{"formula": "GeSiO4", "sg": "C2", "case": "neutral F_i, 36-atom simulation cell", "xc": "PBEsol", "total magnetic moment per cell [μ_B]": 1, "highest spin magnetic moment among all atomic sites [μ_B]": 0.334}
{"formula": "intermetallic ZrGa2", "sg": "Cmmm", "xc": "PBE", "a [Å]": 4.015, "lattice constant b [Å]": 12.98, "cell length c [Å]": 4.147, "lab value": "a = 3.994, b = 12.894, c = 4.123 Å (diffraction, on the paper's own axes)"}
{"formula": "Pt10Cd2AsP", "sg": "I4/mmm", "xc": "PBE", "remark": "doubtful", "D(E) averaged from about 0.4 eV below to about 0.4 eV above EF [states/eV per atom]": 0.419}
{"formula": "rutile TiO2", "sg": "P42/mnm", "case": "(100) surface, 4.6 Å film", "xc": "PW91", "E_vac − E_VBM [eV]": 8.1, "lab value": "TiO2 (P42/mnm): ionisation energy = 7.36 eV (single crystal, (001) face, photoelectron spectroscopy)"}
{"formula": "Ge3Si3N8", "sg": "Pm", "case": "Sb substituting for Ge (site 2 of 3), 1 in 6", "xc": "PBE", "remark": "doubtful", "change in average atomic volume [%]": 3.873}
{"formula": "face-centered cubic cobalt", "case": "(110) surface, film 5.0 angstroms in thickness", "xc": "MEAM (force field)", "surface energy [J m⁻²]": 2.2, "lab value": "Co (Fm-3m): mean surface energy = 2.282 J/m² (high temperature, near melting point)"}
{"formula": "ramsdellite manganese dioxide", "sg": "Pnma", "case": "(100) surface, film 4.5 angstroms in thickness", "xc": "LDA", "remark": "not the ground state", "average nearest-neighbor distance [Å]": 1.783, "slab thickness between the outermost nuclei [Å]": 3.784, "smallest interatomic separation [Å]": 1.782}
{"formula": "Cd2SSe", "sg": "R-3m", "case": "neutral v_S, 28-atom simulation cell", "xc": "PBE+D3", "D(E) averaged from about 0.4 eV below to about 0.4 eV above EF [states/eV per atom]": 0.125}
{"formula": "SnGeSSe", "sg": "Pmc21", "xc": "rev-vdW-DF2", "ΔEf [eV atom⁻¹]": -0.4}
{"formula": "WMo3S8 (tungsten molybdenum sulfide)", "sg": "Pmm2", "case": "neutral W_Mo (site 2 of 3), 24-atom simulation cell", "xc": "HSE06@PBE", "theoretical largest Eg near the Fermi energy [eV]": 1.356, "theoretical ε(lowest unoccupied) − ε(highest occupied) [eV]": 1.356}
{"formula": "PtSeTe", "sg": "P3m1", "case": "(11-20) surface, 7.8 Å film", "xc": "PBE", "E_vac − EF [eV]": 5.0}
{"formula": "intermetallic W5Mo", "sg": "Cmmm", "case": "(010) surface, film 4.5 angstroms in thickness", "xc": "r²SCAN", "surface energy [J m⁻²]": 3.3}